When hexagonal V₂MoZrN₄ (P6̄m2) is calculated with PBEsol+DMFT, the highest long-lived on-site d-electron moment in the paramagnetic (PM) phase is 0.508 μ_B, the largest instantaneous d-electron local moment is 1.813 μ_B and the quasiparticle mass enhancement factor m*/mb is 1.443.
We ran MACE-MPA-0 (machine-learned potential) on tetragonal TaNi₄ (I4/m) and found that its compression modulus is 199 GPa.
We ran r²SCAN on Pb2P3O10 (Cm) and found that its formation energy is -2.1 eV atom⁻¹.
We ran vdW-DF-cx on hexagonal Mn₅Pt (P6̄2m) (cell parameters taken from Mn₅Ni) and found that its electronic DOS in a window of about ±0.2 eV centered on the Fermi energy is 1.126 states/eV per atom.
We ran PBEsol on orthorhombic MoW₃ (Cmcm) (cell parameters taken from MoCr₃) and found that its electronic DOS in a window of about ±0.2 eV centered on the Fermi energy is 0.493 states/eV per atom.
We ran rMS-RPBEl on tetragonal V₇Rh (I4/mmm) (ε_biax = -1% in the (001) plane) and found that its volume per atom is 13 Å^3/atom.
We ran MACE-MPA-0 (machine-learned potential) on tetragonal AgCu₃Ga₃ (I4mm) and found that its elastic tensor component C11 is 89.15 GPa, its elastic tensor component C12 is 96.22 GPa, its elastic tensor component C13 is 89.35 GPa, its elastic tensor component C33 is 110.5 GPa and its elastic tensor component C44 is 38.70 GPa.
When YCo (Cmcm) is calculated with PBEsol, the compression modulus is 78 GPa.
When trigonal Nb₂ZrSeTe₅ (P3m1) is calculated with LDA (remark: doubtful: it includes the strain energy of another functional's geometry), the formation energy is -0.6 eV atom⁻¹.
When hexagonal CeHI₂ (P6₃/mmc) is calculated with r²SCAN+D3(BJ), the formation energy is -1.5 eV atom⁻¹.
When melilite-type Sr₂MnGe₂OS₆ (nonmagnetic calculation) is calculated with PBEsol, the volume per atom is 22 Å^3/atom. When Sr2MnGe2OS6 (P-421m) is measured, the volume is 23.42 Å³/atom (293 K, diffraction).
When monoclinic FeSeO (P2₁/c) (ε_biax = +1.2% in the (100) plane) is calculated with r²SCAN, the E_strained − E_unstrained is 3.809 meV atom⁻¹ and the half-trace of the in-plane stress tensor (compression negative) is 4.293 GPa.
We ran LDA on rhombohedral MnB₂ (R3̄m) (remark: doubtful: it includes the strain energy of another functional's geometry) and found that its formation energy is -0.4 eV atom⁻¹. When MnB2 (P6/mmm) is measured, the formation enthalpy is -94.14 kJ/mol (298 K).
We ran MS2 on tetragonal Pb₂SnSiAs₄ (I4̄2m) and found that its electronic DOS in a window of about ±0.2 eV centered on the Fermi energy is 0.377 states/eV per atom.
We ran PBEsol on Na2Au2SeS5 (C2) and found that its volume per atom is 23 Å^3/atom.
We ran rVV10 on C12H12Cl4AuN2 (P-1) (at 1 GPa) and found that its volume per atom is 11 Å^3/atom.
We ran PBEsol on tetragonal Li₄UO₅ (I4/m) and found that its volume per atom is 10 Å^3/atom.
When tetragonal V₃Mo₄ (I4/mmm) (ε_biax = -0.75% in the (110) plane) is calculated with r²SCAN, the εzz (z normal to the (110) plane) is 0.854 %.
We ran r²SCAN+SOC on cubic ThPb (Pm3̄m) and found that its volume per atom is 30 Å^3/atom. In experiments on ThPb (I41/amd), the volume is 29.15 Å³/atom (diffraction).
When triclinic C₁₀H₁₀Au₂Cl₂N₂S₂ (P1̄) is calculated with rVV10, the compression modulus is 14 GPa.
We ran SCAN on CaMoO4 (I41/a) (at 16 GPa) (remark: doubtful) and found that its mh* (harmonic average over directions) is 2.827 m0.
We ran optPBE-vdW on orthorhombic Mn₂IrCo₂PdAl₂ (Pmmm) (remark: doubtful: it includes the strain energy of another functional's geometry) and found that its energy difference ΔE with respect to the P4̄m2 ordered configuration is 28.26 meV atom⁻¹.
When trigonal ZnBi₂ (P3̄m1) (sheared by +1.8% between the [11̄00] and [0001] axes) is calculated with OFR2 (remark: doubtful: the cells may differ in a second way, such as a distortion that only some of them made, so their differences needn't come from the stated change), the electronic DOS in a window of about ±0.2 eV centered on the Fermi energy is 0.405 states/eV per atom.
We ran r²SCAN on monoclinic CuSnZn₂O₄ (P2/m) and found that its electronic DOS in a window of about ±0.2 eV centered on the Fermi energy is 0.152 states/eV per atom.
When inverse Heusler Fe₂CoGe is calculated with PBEsol+SOC, the electronic DOS in a window of about ±0.2 eV centered on the Fermi energy is 0.496 states/eV per atom, the maximum spin magnetic moment on a single atom is 2.628 μ_B and the magnitude of the largest atomic orbital magnetic moment is 0.051 μ_B.
We ran r²SCAN+D3(BJ) on rhombohedral Sn₂PSe₂ (R3̄m) and found that its volume per atom is 24 Å^3/atom.
We ran r²SCAN on orthorhombic LaNiSnSi (Cmcm) and found that its formation energy is -0.8 eV atom⁻¹.
When ReNi5Al (P4/mmm) is calculated with HSE06, the volume per atom is 12 Å^3/atom.
We ran PET-OMat-S (machine-learned potential) on CuGa4AlTe8 (P-42m) (-3% uniaxial strain along [001]) and found that its E_strained − E_unstrained is 2.908 meV atom⁻¹ and its axial stress under uniaxial loading (tensile positive) is -1.002 GPa.
When rhombohedral Ta₂W₅ (R3̄m) is calculated with r²SCAN, the elastic tensor component C33 is 417.3 GPa, the elastic tensor component C44 is 137.2 GPa, the polycrystalline Poisson's ratio ν (Hill average) is 0.309, the longitudinal acoustic velocity (polycrystalline average) is 4.942 km s⁻¹, the aggregate shear-wave velocity VS is 2.600 km s⁻¹ and the Debye temperature from elastic wave velocities is 340.7 K.
When rhombohedral Al₂PAs (R3̄m) is calculated with sX-LDA, the theoretical band gap is 0.7 eV.
We ran r²SCAN on scheelite-type LuVO4 (I41/a) and found that its CBM effective mass is 2.25 m0.